DFT results

Formula, Symmetry, Method, Remark, Theoretical Eg [eV], measured
chalcopyrite-type CuPN2, -, HSE06, -, 3.3, -
half-Heusler BiNiY, -, HSE06, -, 0.3, -
DyTaO4, P2/c, r²SCAN, 4f levels left out, 4.6, -
MgCaO2, Pmmn, HSE06, -, 6.0, -
weberite-type La3TaO7, Cmcm, DD-RSH-CAM with spin-orbit coupling, -, 6.1, band gap 4.6 eV (orthorhombic weberite)
Lu2Ni2Al, Immm, PBEsol, -, 0.0, -
Mg2NbN3, P21/c, HSE06, -, 2.2, -
Mo7Cr8SbF48, R-3, r²SCAN+U, -, 3.0, -
Ga7Cd8SbP8S8, P1, DD-r²SCANH with spin-orbit coupling, -, 1.5, -
ordered K0.5Li0.5F, C2/c, HSE06, -, 8.8, -
TaInO3, C2/m, an optimally tuned hybrid with spin-orbit coupling, -, 3.1, -
V2CaBaO7, P2_1/c, r²SCAN+U, -, 3.9, -
Pb15NbTe24, P1, HSE06, -, 0.6, -
Er2TeS2, Pnma, r²SCAN+rVV10, 4f levels left out, 0.3, -
Ag8In7TcTe8Se8, C2, HSEsol, -, 0.8, -
InSc3S6, R3, r²SCANh, -, 2.4, -
Mn2LiI6, P-31m, HSE06, -, 0.0, -
SbSe2, C2/m, an optimally tuned hybrid with spin-orbit coupling, -, 1.1, -
WLi2O4-IV, C2/c, HSE06, -, 5.2, "WLi2O4 (R-3): optical gap 4.1 eV (direct allowed Tauc fit, UV-Vis Kubelka-Munk Tauc plot)"
GaV5C2, Immm, HSE06, -, 0.0, -
CdYCsSe3, Cmcm, HSE06, -, 3.1, "optical gap 2.54 eV (for light along the 11.1 Å axis, at an unstated temperature, by optical absorption, on a single crystal)"
CuAlSeS, Cc, HSE06, -, 2.7, -
In4Pt3, R-3m, r²SCAN, -, 0.0, -
Sc4C3, I-43d, an optimally tuned hybrid, -, 0.7, -
LaN, I4mm, HSE06, -, 0.8, -
Cd3Mg2TeS4, I-4m2, DD-RSH-CAM with spin-orbit coupling, -, 2.2, -
Cd2GeSiAs4, I-4, DD-r²SCANH with spin-orbit coupling, -, 0.9, -
Hg4CdS5, P3m1, HSE06, -, 0.7, -
BiCoTi, F-43m, r²SCAN+rVV10, -, 1.0, -
W2Hg2O7, P2/c, HSE06, -, 3.1, -
Sb3AsTe3, R-3m, HSE06, without spin-orbit coupling, 0.0, -
Sr3Sb2Te2S4, R-3m, r²SCAN, -, 1.1, -